- Co5Nb (Cmmm, orthorhombic): PBEsol+DMFT calculated energy band gap 0.00 eV
- defect chalcopyrite Al2CdS4: DFT (PBEsol) (remark: without LO-TO splitting) maximum zone-center phonon frequency (no LO-TO splitting) 444 cm⁻¹; vs expt.: highest zone-centre phonon 446.9 cm⁻¹ (single crystal, Raman scattering at room temperature)